First-principles data

crystal; space group; system; functional; mean atomic volume [Å^3/atom]; measured
rhombohedral InFeO3; R3c; magnetic moments reversed on every other (0001) plane; DFT-LDA; 10.7; InFeO3 (P63/mmc): volume = 11.67 Å³/atom (296 K, diffraction)
tetragonal CaTiO3 perovskite; -; +1.2% equibiaxial strain in (001); SevenNet-l3i5 (machine-learned potential); 11.7; unstrained CaTiO3 (I4/mcm): volume = 11.76 Å³/atom (298 K, diffraction)
rhombohedral MgZn5O6; R3; +3% equibiaxial strain in (10-10); rigid-ion Morse (force field); 12.0; -
tetradymite-type Sb2SeTe2; R-3m; -; PBE+D3(BJ); 29.7; volume = 30.32 Å³/atom (302 K, diffraction)